Relaxed structures from a DFT study of Ti on Ge's site in GeO2 (P3121)

They can include metastable forms and reference structures, such as a clean host or a free molecule. Learned potentials proposed many of the starting structures, and made any amorphous part.

A periodic cell (Ge53O108Ti, charge +3, atomic moments summing to 0.8 μB), relaxed in r2SCAN:
162
Lattice="7.4813 -4.3193 -11.3487 0 8.6387 -11.3487 7.4813 4.3193 11.3487" pbc="T T T"
O 7.972 2.454 -17.483
Ge 6.272 2.399 -16.968
O 5.721 3.982 -16.515
O 8.614 5.585 -15.676
O 3.683 5.709 -15.615
O 6.285 1.367 -15.5
Ge 9.708 4.308 -15.173
Ge 7.239 -0.022 -15.117
Ge 4.698 4.368 -15.109
O 8.731 2.884 -14.683
O 6.182 7.307 -14.664
O 11.174 7.2 -14.631
O 10.704 4.608 -13.748
O 5.754 4.689 -13.734
O 8.349 0.264 -13.62
Ge 6.419 6.252 -13.268
Ge 8.907 2.04 -13.166
Ge 11.374 6.161 -13.21
O 5.556 1.718 -12.765
O 8.095 6.004 -12.793
O 3.079 6.095 -12.751
Ge 8.758 -1.061 -12.227
O 7.99 2.686 -11.839
O 5.636 6.938 -11.843
O 10.564 6.879 -11.82
Ge 6.297 2.465 -11.35
Ge 8.876 6.695 -11.363
Ge 3.954 6.768 -11.381
O 3.466 8.443 -11.012
O 10.704 3.896 -10.854
O 5.693 4.037 -10.875
O 13.2 8.218 -10.861
O 8.264 8.272 -10.871
O 8.313 -0.173 -10.823
O 8.357 -2.909 -10.072
O 6.116 1.385 -9.963
O 8.656 5.637 -9.963
O 11.132 1.245 -9.898
O 3.688 5.795 -9.935
O 13.768 5.667 -9.808
O 1.058 8.783 -9.717
Ge 7.172 0.078 -9.46
Ge 9.687 4.308 -9.459
Ge 4.684 4.413 -9.469
Ge 7.259 8.618 -9.462
Ge 12.208 8.617 -9.453
O 6.175 -1.301 -9.035
O 8.648 2.973 -8.976
O 3.653 3.061 -9.003
O 6.194 7.307 -8.982
O 11.194 7.272 -8.95
O 3.24 9.088 -8.233
O 8.199 0.382 -8.067
O 10.704 4.65 -8.057
O 13.238 9.026 -8.074
O 5.687 4.708 -8.048
O 8.25 8.986 -8.049
Ge 6.34 -2.34 -7.603
Ge 8.838 1.947 -7.552
Ge 3.899 1.977 -7.635
Ge 6.372 6.256 -7.577
Ge 11.32 6.214 -7.546
O 8.035 -2.544 -7.143
O 10.505 1.671 -7.057
O 5.548 1.75 -7.087
O 8.025 5.995 -7.052
O 12.964 5.912 -6.959
O 5.596 10.273 -7.004
O 3 5.672 -6.773
Ge 1.305 5.32 -6.644
O 5.545 -1.646 -6.188
O 13.008 2.579 -6.158
O 3.002 2.662 -6.247
O 10.517 6.939 -6.155
O 5.502 6.983 -6.214
O 10.515 -1.698 -6.121
O 8.03 2.646 -6.146
Ge 3.874 -1.902 -5.693
Ge 8.808 -1.928 -5.684
Ge 1.393 2.231 -5.744
Ge 6.356 2.415 -5.663
Ge 11.325 2.359 -5.654
Ge 8.847 6.703 -5.657
Ge 3.911 6.654 -5.587
O 3.177 8.224 -5.26
O 8.235 -0.352 -5.174
O 3.18 -0.346 -5.215
O 10.743 3.94 -5.162
O 0.85 3.989 -5.243
O 5.679 3.966 -5.159
O 8.213 8.27 -5.169
O 6.152 1.35 -4.265
O 11.166 1.285 -4.255
O 8.668 5.649 -4.251
O 1.216 1.383 -4.228
O 6.202 9.945 -4.195
O 3.77 5.729 -4.086
Ge 12.166 -0.089 -3.805
Ge 2.211 -0.034 -3.778
Ge 7.206 0.02 -3.784
Ge 9.714 4.32 -3.775
Ge 4.775 4.334 -3.695
Ge 7.253 8.608 -3.727
O 13.683 2.966 -3.389
O 8.678 2.981 -3.298
O 11.173 7.319 -3.306
O 3.631 3.07 -3.191
O 6.212 7.271 -3.247
O 8.62 11.648 -3.242
O 13.197 0.3 -2.407
O 3.248 0.358 -2.405
O 8.207 0.367 -2.373
O 10.749 4.683 -2.388
O 5.805 4.632 -2.303
O 8.289 8.982 -2.346
Ge 13.717 1.892 -1.956
Ge 3.903 1.896 -1.905
Ge 8.881 1.921 -1.905
Ge 11.35 6.26 -1.9
Ge 8.864 10.568 -1.851
Ge 6.414 6.222 -1.841
O 0.479 1.853 -1.519
O 10.549 1.678 -1.406
O 8.084 6.003 -1.359
O 5.529 1.654 -1.342
O 3.007 5.871 -1.26
O 5.548 10.203 -1.319
O 12.99 2.661 -0.559
O 2.892 2.558 -0.516
O 8.072 2.631 -0.495
O 5.551 6.896 -0.45
O 10.567 6.957 -0.479
O 8.041 11.225 -0.437
Ge 6.424 2.368 0.012
Ge 11.333 2.384 0.01
Ge 8.905 6.704 0.037
Ge 3.901 6.654 0.081
Ge 6.369 10.96 0.054
O 5.689 3.902 0.478
O 10.717 3.952 0.499
O 8.237 8.258 0.54
Ti 2.819 1.016 1.438
O 6.193 1.31 1.407
O 11.18 1.319 1.404
O 8.688 5.659 1.442
Ge 4.701 4.233 1.889
Ge 9.717 4.31 1.909
Ge 7.207 8.544 1.935
O 3.721 2.787 2.342
O 8.663 2.993 2.408
O 6.13 7.216 2.374
O 5.639 4.576 3.335
O 10.745 4.715 3.291
O 8.262 8.696 3.363
Ge 8.88 1.913 3.79
Ge 6.28 6.158 3.783
Ge 3.923 1.859 3.935
O 10.563 1.699 4.254
O 7.954 5.877 4.292
O 8.087 2.595 5.221
Ge 6.435 2.34 5.746
O 5.738 3.901 6.168

A periodic cell (Ge23O48Ti, charge +4), relaxed in HSE06 with forces of up to 0.61 eV/Å left:
72
Lattice="-4.9875 -8.6387 0 -9.9751 0 0 0 0 -11.3487" pbc="T T T"
Ge -8.574 -6.295 -11.305
Ge -11.023 -2.011 -11.219
O -6.482 -0.214 -10.971
O -9.243 -4.762 -10.827
O -1.748 -0.48 -10.813
O -4.069 -4.635 -10.725
O -4.308 -7.406 -10.39
Ti -12.082 -7.541 -10.058
O -13.97 -8.501 -9.972
O -8.769 -7.375 -9.955
O -6.263 -2.927 -9.971
O -11.093 -3.002 -9.778
Ge -5.259 -4.254 -9.46
Ge -10.171 -4.411 -9.416
Ge -2.742 -0.046 -9.437
O -11.202 -5.855 -9.07
O -6.195 -5.663 -9.057
O -3.781 -1.329 -8.924
O -11.902 -8.09 -8.387
O -6.695 -8.229 -8.11
O -4.318 -3.92 -8.05
O -9.221 -4.323 -7.959
Ge -6.132 -6.666 -7.619
Ge -11.148 -6.77 -7.485
Ge -3.687 -2.385 -7.544
O -4.491 -6.844 -7.075
O -9.546 -7.116 -6.966
O -2.075 -2.689 -6.983
Ge -8.71 -3.402 -6.597
O -7.028 -3.076 -6.62
O -7.051 -6.014 -6.276
O -11.981 -6.01 -6.199
O -4.564 -1.697 -6.207
O -9.543 -1.973 -6.137
Ge -8.614 -6.419 -5.681
Ge -3.657 -6.259 -5.672
Ge -1.246 -1.98 -5.646
Ge -6.105 -2.045 -5.527
O -9.187 -4.697 -5.253
O -6.85 -0.509 -5.215
O -1.785 -0.402 -5.177
O -4.174 -4.704 -5.064
O -13.743 -7.311 -4.291
O -8.736 -7.323 -4.212
O -11.295 -3.018 -4.229
O -6.026 -2.913 -3.993
Ge -7.76 -0.016 -3.815
Ge -2.732 -0.047 -3.766
Ge -5.186 -4.384 -3.713
Ge -10.197 -4.239 -3.727
O -11.16 -5.6 -3.268
O -6.263 -5.635 -3.24
O -3.654 -1.445 -3.249
O -8.785 -1.278 -3.208
O -11.671 -8.241 -2.496
O -6.741 -8.301 -2.375
O -9.097 -3.895 -2.444
O -4.047 -4.094 -2.184
Ge -11.012 -6.745 -1.968
Ge -6.2 -6.742 -1.892
Ge -8.557 -2.338 -1.852
Ge -3.455 -2.338 -1.794
O -4.514 -6.797 -1.358
O -9.453 -6.99 -1.301
O -6.907 -2.525 -1.348
O -1.898 -2.802 -1.201
Ge -3.67 -5.355 -0.868
O -12.053 -6.12 -0.58
O -6.961 -6.031 -0.511
O -4.371 -1.754 -0.467
O -9.396 -1.742 -0.43
Ge -6.033 -1.904 0

A periodic cell (Ge23O48Ti, charge +4), relaxed in HSE06 with forces of up to 0.20 eV/Å left:
72
Lattice="-4.9875 -8.6387 0 -9.9751 0 0 0 0 -11.3487" pbc="T T T"
Ge -1.101 -1.896 -11.28
O -6.504 -0.316 -10.998
O -1.898 -0.403 -10.853
O -9.242 -4.692 -10.821
O -4.049 -4.645 -10.715
Ti -11.149 -7.522 -10.114
O -9.091 -7.435 -10.128
O -6.29 -2.995 -9.979
O -13.918 -8.085 -9.758
O -11.094 -2.869 -9.822
Ge -5.256 -4.295 -9.468
Ge -2.89 -0.04 -9.474
Ge -10.142 -4.235 -9.399
O -8.918 -0.548 -9.308
O -11.131 -5.681 -9.022
O -6.264 -5.644 -9.048
O -3.908 -1.323 -8.95
O -11.452 -8.075 -8.484
O -6.954 -8.13 -8.124
O -4.315 -3.935 -8.055
O -9.129 -4.134 -8.003
Ge -6.18 -6.652 -7.631
Ge -3.707 -2.388 -7.571
Ge -11.104 -6.659 -7.479
O -4.555 -6.944 -7.095
O -2.05 -2.592 -7.086
O -9.491 -6.917 -6.949
Ge -8.675 -3.287 -6.581
O -6.989 -3.031 -6.574
O -12.059 -6.042 -6.221
O -6.986 -5.974 -6.22
O -4.506 -1.709 -6.185
O -9.55 -1.882 -6.133
Ge -3.735 -6.319 -5.7
Ge -1.27 -1.923 -5.694
Ge -8.559 -6.324 -5.623
Ge -6.042 -2.032 -5.48
O -9.161 -4.602 -5.244
O -6.801 -0.495 -5.219
O -1.82 -0.36 -5.195
O -4.246 -4.769 -5.083
O -13.793 -7.366 -4.316
O -11.367 -3.001 -4.31
O -8.732 -7.278 -4.192
O -5.96 -2.904 -3.954
Ge -10.26 -4.196 -3.773
Ge -7.773 -0.042 -3.846
Ge -2.75 -0.029 -3.764
Ge -5.186 -4.417 -3.686
O -11.187 -5.614 -3.409
O -8.756 -1.359 -3.295
O -6.324 -5.603 -3.175
O -3.691 -1.411 -3.25
O -11.701 -8.239 -2.524
O -6.74 -8.309 -2.381
O -9.261 -3.887 -2.406
O -4.024 -4.147 -2.194
Ge -11.062 -6.714 -2.075
Ge -6.177 -6.765 -1.877
Ge -8.64 -2.336 -1.865
Ge -3.507 -2.378 -1.833
O -9.499 -6.921 -1.368
O -4.505 -6.817 -1.387
O -7.019 -2.645 -1.339
O -1.924 -2.732 -1.243
Ge -3.654 -5.434 -0.82
O -11.983 -6.095 -0.628
O -6.964 -6.119 -0.451
O -4.448 -1.845 -0.506
O -9.47 -1.623 -0.511
Ge -8.622 -6.188 -0.059
Ge -6.11 -1.998 -0.03

A periodic cell (Ge23O48Ti, charge +3, net moment 1 μB), relaxed in HSE06 with forces of up to 0.17 eV/Å left:
72
Lattice="-4.9875 -8.6387 0 -9.9751 0 0 0 0 -11.3487" pbc="T T T"
Ge -8.598 -6.303 -11.315
Ge -11.011 -2.008 -11.235
O -6.527 -0.217 -11.01
O -9.276 -4.781 -10.818
O -4.158 -4.578 -10.789
O -1.729 -0.474 -10.827
O -14.085 -7.302 -10.097
O -8.749 -7.377 -9.959
O -6.289 -2.889 -9.976
Ti -12.161 -7.652 -9.928
O -11.11 -3.004 -9.795
O -13.893 -8.521 -9.708
Ge -5.305 -4.234 -9.483
Ge -10.215 -4.428 -9.411
Ge -2.705 -0.03 -9.447
O -11.236 -5.847 -9.012
O -6.296 -5.582 -9.023
O -3.74 -1.321 -8.939
O -11.746 -8.176 -8.258
O -6.689 -8.2 -8.102
O -4.327 -3.908 -8.09
O -9.228 -4.295 -7.974
Ge -6.1 -6.637 -7.642
Ge -3.679 -2.387 -7.574
Ge -11.088 -6.787 -7.454
O -4.451 -6.789 -7.12
O -9.461 -7.061 -6.963
O -2.075 -2.709 -6.989
Ge -8.712 -3.389 -6.613
O -7.031 -3.062 -6.637
O -11.934 -6.031 -6.16
O -6.967 -6.022 -6.237
O -4.553 -1.704 -6.229
O -9.551 -1.968 -6.137
Ge -8.543 -6.396 -5.665
Ge -3.628 -6.262 -5.688
Ge -1.254 -1.997 -5.649
Ge -6.094 -2.043 -5.545
O -9.157 -4.684 -5.256
O -6.823 -0.508 -5.211
O -1.804 -0.425 -5.178
O -4.15 -4.721 -5.049
O -13.777 -7.363 -4.353
O -8.724 -7.32 -4.214
O -11.295 -3.046 -4.242
O -6.013 -2.916 -4.021
Ge -2.749 -0.064 -3.766
Ge -7.77 -0.029 -3.829
Ge -5.186 -4.392 -3.715
Ge -10.198 -4.267 -3.736
O -11.164 -5.622 -3.279
O -6.334 -5.602 -3.282
O -3.664 -1.463 -3.255
O -8.773 -1.319 -3.242
O -11.701 -8.237 -2.506
O -9.093 -3.926 -2.46
O -6.76 -8.295 -2.389
O -4.071 -4.095 -2.197
Ge -11.064 -6.742 -1.942
Ge -6.232 -6.719 -1.937
Ge -8.551 -2.367 -1.868
Ge -3.484 -2.36 -1.789
O -4.538 -6.763 -1.517
O -6.902 -2.557 -1.368
O -9.487 -6.986 -1.308
O -1.912 -2.782 -1.214
Ge -3.724 -5.398 -0.865
O -12.089 -6.088 -0.593
O -6.991 -6.029 -0.54
O -9.396 -1.786 -0.463
O -4.397 -1.733 -0.483
Ge -6.066 -1.871 -0.016

A periodic cell (Ge23O48Ti, charge +2), relaxed in HSE06 with forces of up to 0.18 eV/Å left:
72
Lattice="-4.9875 -8.6387 0 -9.9751 0 0 0 0 -11.3487" pbc="T T T"
Ge -8.562 -6.323 -11.326
Ge -11.027 -2.061 -11.292
O -6.295 -0.269 -10.954
O -4.311 -4.489 -10.903
O -9.252 -4.816 -10.801
O -1.695 -0.518 -10.83
O -13.758 -8.31 -10.224
O -8.705 -7.4 -9.974
O -13.896 -6.913 -9.978
O -6.292 -2.87 -9.962
Ti -12.051 -7.745 -9.897
O -11.177 -3.092 -9.866
Ge -5.333 -4.223 -9.47
Ge -2.68 -0.069 -9.47
Ge -10.234 -4.468 -9.421
O -11.218 -5.889 -8.973
O -6.318 -5.577 -9.008
O -3.732 -1.339 -8.948
O -11.752 -8.232 -8.179
O -6.686 -8.222 -8.113
O -4.313 -3.922 -8.098
O -9.266 -4.263 -7.982
Ge -6.101 -6.659 -7.65
Ge -3.701 -2.389 -7.571
Ge -11.129 -6.814 -7.404
O -4.472 -6.839 -7.093
O -2.103 -2.694 -6.965
O -9.487 -7.046 -6.933
O -7.087 -2.986 -6.725
Ge -8.752 -3.366 -6.62
O -6.986 -6.012 -6.266
O -4.606 -1.676 -6.266
O -11.974 -6.02 -6.132
O -9.584 -1.949 -6.12
Ge -8.55 -6.368 -5.659
Ge -3.68 -6.234 -5.673
Ge -6.159 -1.996 -5.593
Ge -1.284 -1.979 -5.622
O -9.179 -4.662 -5.254
O -6.858 -0.452 -5.217
O -1.82 -0.402 -5.167
O -4.262 -4.687 -5.149
O -13.805 -7.33 -4.327
O -8.725 -7.278 -4.205
O -11.311 -3.05 -4.235
O -6.154 -2.91 -4.113
Ge -12.776 -8.631 -3.812
Ge -10.212 -4.258 -3.699
Ge -5.196 -4.304 -3.731
Ge -2.76 -0.027 -3.742
O -6.311 -5.578 -3.318
O -3.685 -1.405 -3.262
O -11.177 -5.595 -3.191
O -8.776 -1.287 -3.208
O -11.714 -8.216 -2.49
O -9.048 -3.915 -2.482
O -6.735 -8.244 -2.401
O -4.135 -4.015 -2.368
Ge -6.185 -6.666 -1.973
Ge -11.081 -6.741 -1.873
Ge -3.49 -2.464 -1.88
Ge -8.515 -2.362 -1.857
O -4.506 -6.825 -1.511
O -6.861 -2.542 -1.38
O -9.461 -6.96 -1.331
O -1.862 -2.76 -1.332
O -6.949 -6.039 -0.539
O -4.301 -1.791 -0.51
O -12.025 -6.278 -0.395
O -9.375 -1.882 -0.43
Ge -3.797 -5.982 -0.208
Ge -5.96 -1.914 -0.035

A periodic cell (Ge23O48Ti), relaxed in HSE06:
72
Lattice="-4.9875 -8.6387 0 -9.9751 0 0 0 0 -11.3487" pbc="T T T"
Ge -11.091 -1.965 -11.342
O -4.251 -4.664 -10.864
O -6.735 -0.454 -10.852
O -9.228 -4.738 -10.824
O -1.728 -0.424 -10.827
O -13.779 -7.279 -10.038
O -8.734 -7.339 -9.978
O -11.233 -3.027 -9.968
O -6.253 -3 -9.987
Ge -7.707 -8.637 -9.458
Ge -5.23 -4.299 -9.467
Ti -7.776 -0.001 -9.458
Ge -10.218 -4.336 -9.448
O -11.241 -5.634 -8.927
O -6.244 -5.611 -8.948
O -8.793 -1.356 -8.872
O -3.742 -1.3 -8.939
O -11.716 -8.185 -8.071
O -6.717 -8.211 -8.089
O -9.236 -3.973 -8.053
O -4.24 -3.899 -8.092
Ge -6.102 -6.672 -7.573
Ge -3.622 -2.365 -7.567
Ge -11.079 -6.671 -7.533
Ge -8.638 -2.434 -7.521
O -4.458 -6.908 -7.062
O -9.435 -6.904 -7.035
O -6.981 -2.626 -7.033
O -1.986 -2.605 -7.038
O -11.943 -6.018 -6.168
O -6.944 -6.029 -6.189
O -4.485 -1.715 -6.201
O -9.467 -1.768 -6.144
Ge -13.589 -6.266 -5.678
Ge -8.583 -6.256 -5.663
Ge -6.123 -1.953 -5.676
Ge -1.144 -1.966 -5.654
O -4.242 -4.731 -5.164
O -6.743 -0.417 -5.157
O -1.746 -0.416 -5.156
O -9.211 -4.723 -5.143
O -13.741 -7.338 -4.313
O -8.733 -7.325 -4.296
O -11.259 -3.03 -4.284
O -6.247 -3.008 -4.297
Ge -7.72 -8.637 -3.784
Ge -10.216 -4.322 -3.776
Ge -5.227 -4.316 -3.79
Ge -7.731 0 -3.784
O -11.233 -5.632 -3.27
O -6.268 -5.61 -3.282
O -8.75 -1.302 -3.253
O -3.743 -1.313 -3.274
O -11.731 -8.222 -2.41
O -6.734 -8.221 -2.411
O -9.232 -3.908 -2.401
O -4.224 -3.913 -2.423
Ge -11.111 -6.686 -1.89
Ge -6.131 -6.673 -1.911
Ge -8.601 -2.374 -1.888
Ge -3.595 -2.38 -1.905
O -9.474 -6.925 -1.365
O -4.48 -6.874 -1.417
O -6.955 -2.627 -1.398
O -1.958 -2.609 -1.376
O -11.969 -6.014 -0.532
O -6.975 -6.035 -0.528
O -9.445 -1.732 -0.503
O -4.449 -1.73 -0.535
Ge -8.611 -6.273 0
Ge -3.65 -6.204 -0.042
Ge -6.093 -1.967 -0.036

A periodic cell (Ge23O48Ti, charge +1, net moment 1 μB), relaxed in HSE06 with forces of up to 0.17 eV/Å left:
72
Lattice="-4.9875 -8.6387 0 -9.9751 0 0 0 0 -11.3487" pbc="T T T"
Ge -11.083 -1.944 -11.333
O -9.218 -4.729 -10.83
O -4.262 -4.661 -10.844
O -6.676 -0.493 -10.838
O -1.728 -0.407 -10.826
O -13.793 -7.329 -10.127
O -8.757 -7.349 -9.985
O -11.224 -3.008 -9.962
O -6.244 -3.006 -9.963
Ge -7.715 -8.636 -9.457
Ge -10.212 -4.324 -9.462
Ti -12.876 -8.617 -9.355
Ge -5.22 -4.325 -9.424
O -11.239 -5.625 -8.941
O -6.241 -5.632 -8.938
O -3.754 -1.305 -8.948
O -8.842 -1.344 -8.794
O -11.687 -8.163 -8.132
O -6.723 -8.226 -8.086
O -9.227 -3.986 -8.06
O -4.231 -3.902 -8.068
Ge -6.109 -6.693 -7.557
Ge -3.617 -2.355 -7.562
Ge -11.045 -6.631 -7.538
Ge -8.651 -2.472 -7.456
O -4.444 -6.924 -7.09
O -9.416 -6.907 -7.039
O -6.978 -2.613 -7.028
O -1.981 -2.599 -7.036
O -11.941 -6.044 -6.178
O -6.934 -6.034 -6.176
O -4.485 -1.697 -6.205
O -9.474 -1.785 -6.098
Ge -13.591 -6.279 -5.686
Ge -8.576 -6.252 -5.653
Ge -6.113 -1.95 -5.662
Ge -1.163 -1.963 -5.636
O -9.219 -4.716 -5.157
O -4.236 -4.741 -5.175
O -1.753 -0.405 -5.158
O -6.748 -0.416 -5.149
O -13.749 -7.344 -4.321
O -8.745 -7.314 -4.287
O -11.281 -3.033 -4.271
O -6.231 -3.006 -4.287
Ge -12.726 -8.637 -3.778
Ge -7.726 -8.625 -3.786
Ge -10.223 -4.322 -3.787
Ge -5.217 -4.326 -3.798
O -11.236 -5.639 -3.287
O -6.281 -5.599 -3.288
O -8.767 -1.296 -3.252
O -3.743 -1.31 -3.283
O -11.764 -8.218 -2.379
O -6.746 -8.219 -2.406
O -9.245 -3.911 -2.401
O -4.221 -3.918 -2.418
Ge -11.109 -6.677 -1.902
Ge -6.149 -6.666 -1.922
Ge -8.64 -2.371 -1.898
Ge -3.553 -2.39 -1.939
O -9.482 -6.934 -1.359
O -4.488 -6.853 -1.449
O -6.976 -2.598 -1.409
O -1.927 -2.601 -1.377
O -11.969 -6.014 -0.531
O -6.977 -6.026 -0.528
O -9.421 -1.718 -0.478
O -4.418 -1.748 -0.548
Ge -3.661 -6.172 -0.091
Ge -6.022 -2.113 -0.072
Ge -8.613 -6.272 -0.002

A periodic cell (Ge23O48Ti, charge +1, net moment 1 μB), relaxed in HSE06 with forces of up to 0.30 eV/Å left:
72
Lattice="-4.9875 -8.6387 0 -9.9751 0 0 0 0 -11.3487" pbc="T T T"
O -4.25 -4.653 -10.852
O -9.218 -4.739 -10.843
O -6.688 -0.466 -10.797
O -1.719 -0.411 -10.83
O -13.823 -7.305 -10.111
O -8.749 -7.35 -9.988
O -11.221 -3.007 -9.97
O -6.249 -3.001 -9.963
Ge -10.208 -4.322 -9.481
Ti -7.897 -0.003 -9.471
Ge -2.72 0 -9.464
Ge -5.223 -4.312 -9.441
O -11.241 -5.627 -8.955
O -6.239 -5.623 -8.947
O -3.753 -1.295 -8.938
O -8.833 -1.328 -8.803
O -11.666 -8.172 -8.142
O -6.708 -8.225 -8.098
O -9.226 -3.987 -8.075
O -4.225 -3.903 -8.083
Ge -6.099 -6.689 -7.576
Ge -3.612 -2.361 -7.566
Ge -11.025 -6.592 -7.536
Ge -8.647 -2.473 -7.473
O -4.437 -6.926 -7.093
O -9.408 -6.9 -7.044
O -6.977 -2.619 -7.035
O -1.979 -2.614 -7.037
O -11.954 -6.061 -6.183
O -6.925 -6.034 -6.189
O -4.485 -1.7 -6.211
O -9.471 -1.79 -6.114
Ge -8.56 -6.252 -5.65
Ge -3.638 -6.276 -5.68
Ge -6.113 -1.953 -5.669
Ge -1.159 -1.97 -5.643
O -9.213 -4.72 -5.157
O -4.244 -4.735 -5.172
O -6.755 -0.412 -5.177
O -1.748 -0.413 -5.163
O -13.754 -7.35 -4.324
O -8.741 -7.328 -4.3
O -11.276 -3.04 -4.277
O -6.236 -2.998 -4.286
Ge -10.212 -4.32 -3.78
Ge -5.223 -4.317 -3.79
Ge -7.733 -0.002 -3.789
Ge -2.734 0.001 -3.79
O -11.227 -5.638 -3.286
O -6.288 -5.593 -3.29
O -8.755 -1.3 -3.254
O -3.746 -1.313 -3.279
O -11.744 -8.227 -2.403
O -6.734 -8.224 -2.419
O -9.23 -3.907 -2.4
O -4.218 -3.918 -2.418
Ge -11.105 -6.687 -1.907
Ge -6.147 -6.669 -1.93
Ge -8.618 -2.369 -1.893
Ge -3.567 -2.385 -1.925
O -4.486 -6.855 -1.455
O -9.477 -6.941 -1.367
O -6.961 -2.594 -1.387
O -1.935 -2.609 -1.381
O -11.968 -6.025 -0.536
O -6.971 -6.033 -0.534
O -9.42 -1.714 -0.482
O -4.42 -1.733 -0.536
Ge -3.663 -6.167 -0.098
Ge -8.607 -6.282 -0.011
Ge -6.035 -2.043 -0.04
Ge -11.083 -1.948 0.001

A periodic cell (Ge23O48Ti, charge +4), relaxed in DD-RSH-CAM with forces of up to 0.25 eV/Å left:
72
Lattice="-4.9875 -8.6387 0 -9.9751 0 0 0 0 -11.3487" pbc="T T T"
Ge -11.097 -2.056 -11.255
O -6.509 -0.38 -10.861
O -4.159 -4.595 -10.831
O -9.167 -4.84 -10.715
O -1.81 -0.56 -10.746
O -8.967 -7.549 -10.086
O -6.283 -3.019 -10.027
O -13.43 -7.463 -9.926
O -11.119 -3.104 -9.874
Ti -10.911 -7.819 -9.81
O -14.002 -8.401 -9.542
Ge -5.259 -4.298 -9.525
Ge -10.151 -4.41 -9.381
Ge -2.769 -0.102 -9.42
O -6.201 -5.656 -9.065
O -11.026 -5.92 -8.981
O -3.882 -1.276 -8.885
O -11.339 -8.244 -8.196
O -6.908 -8.092 -8.107
O -4.335 -3.902 -8.136
O -9.244 -4.198 -7.95
Ge -6.162 -6.617 -7.642
Ge -3.761 -2.4 -7.564
Ge -11.087 -6.738 -7.347
O -4.576 -6.887 -7.067
O -2.136 -2.608 -7.054
O -9.503 -6.9 -6.793
Ge -8.709 -3.329 -6.595
O -7.063 -2.977 -6.603
O -12.122 -6.015 -6.254
O -6.994 -5.938 -6.281
O -9.614 -1.969 -6.153
O -4.597 -1.755 -6.217
Ge -3.757 -6.305 -5.685
Ge -1.301 -1.995 -5.696
Ge -8.494 -6.292 -5.572
Ge -6.116 -2.021 -5.507
O -9.084 -4.588 -5.232
O -6.83 -0.507 -5.153
O -1.824 -0.452 -5.19
O -4.273 -4.795 -5.04
O -13.791 -7.381 -4.358
O -11.335 -3.084 -4.345
O -8.572 -7.255 -4.172
O -6.015 -2.911 -4.024
Ge -10.2 -4.221 -3.803
Ge -7.803 -0.026 -3.816
Ge -2.692 -0.048 -3.774
Ge -5.233 -4.38 -3.7
O -10.943 -5.727 -3.524
O -6.345 -5.559 -3.176
O -3.651 -1.381 -3.246
O -8.778 -1.311 -3.241
O -11.799 -8.153 -2.504
O -6.674 -8.295 -2.438
O -9.252 -3.852 -2.443
O -4.125 -4.045 -2.247
Ge -11.117 -6.655 -2.09
Ge -6.188 -6.748 -1.931
Ge -8.663 -2.329 -1.867
Ge -3.559 -2.336 -1.842
O -4.542 -6.706 -1.456
O -7.052 -2.574 -1.347
O -9.693 -6.991 -1.199
O -2.024 -2.731 -1.218
O -12.037 -5.751 -0.921
Ge -3.71 -5.322 -0.93
O -4.518 -1.791 -0.563
O -7.04 -6.24 -0.522
O -9.523 -1.766 -0.492
Ge -8.647 -6.308 -0.042
Ge -6.139 -1.998 -0.039

A periodic cell (Ge23O48Ti, charge +3, net moment 1 μB), relaxed in DD-RSH-CAM with forces of up to 0.13 eV/Å left:
72
Lattice="-4.9875 -8.6387 0 -9.9751 0 0 0 0 -11.3487" pbc="T T T"
Ge -8.605 -6.331 -11.325
Ge -11.051 -2.086 -11.206
O -6.521 -0.21 -10.981
O -9.243 -4.845 -10.756
O -4.199 -4.569 -10.848
O -1.719 -0.566 -10.767
O -13.985 -7.237 -10.075
O -8.702 -7.418 -10.008
O -6.234 -2.869 -10.014
Ti -12.122 -7.679 -9.858
O -11.119 -3.119 -9.821
O -13.877 -8.451 -9.717
Ge -5.272 -4.207 -9.528
Ge -10.196 -4.485 -9.39
Ge -2.676 -0.028 -9.442
O -11.182 -5.919 -9.002
O -6.248 -5.522 -9.015
O -3.706 -1.267 -8.884
O -11.762 -8.186 -8.205
O -4.286 -3.86 -8.171
O -6.681 -8.119 -8.144
O -9.278 -4.289 -7.948
Ge -6.105 -6.582 -7.665
Ge -3.7 -2.368 -7.579
Ge -11.091 -6.807 -7.427
O -4.494 -6.732 -7.097
O -2.131 -2.671 -6.955
O -9.492 -7.052 -6.92
Ge -8.731 -3.438 -6.587
O -7.077 -3.093 -6.546
O -7.016 -6.005 -6.297
O -4.639 -1.732 -6.291
O -11.974 -6.058 -6.189
O -9.585 -2.05 -6.125
Ge -8.536 -6.409 -5.663
Ge -3.639 -6.278 -5.688
Ge -1.264 -2.035 -5.639
Ge -6.118 -2.061 -5.529
O -9.152 -4.72 -5.259
O -6.853 -0.566 -5.153
O -1.767 -0.479 -5.148
O -4.146 -4.776 -5.012
O -13.753 -7.393 -4.395
O -11.283 -3.108 -4.278
O -8.64 -7.348 -4.249
O -5.91 -2.899 -4.027
Ge -10.176 -4.286 -3.763
Ge -2.685 -0.062 -3.763
Ge -7.783 -0.03 -3.807
Ge -5.155 -4.379 -3.705
O -11.059 -5.669 -3.327
O -6.306 -5.546 -3.252
O -3.573 -1.437 -3.229
O -8.79 -1.267 -3.178
O -11.747 -8.183 -2.51
O -9.104 -3.871 -2.513
O -6.72 -8.232 -2.421
O -4.066 -4.066 -2.215
Ge -11.078 -6.72 -1.962
Ge -6.22 -6.678 -1.945
Ge -8.594 -2.35 -1.858
Ge -3.507 -2.353 -1.797
O -4.553 -6.691 -1.519
O -9.546 -6.956 -1.277
O -6.969 -2.494 -1.344
O -1.988 -2.799 -1.16
Ge -3.712 -5.355 -0.901
O -12.091 -6.002 -0.691
O -7.031 -6.064 -0.576
O -4.46 -1.724 -0.556
O -9.467 -1.877 -0.461
Ge -6.09 -1.839 -0.03
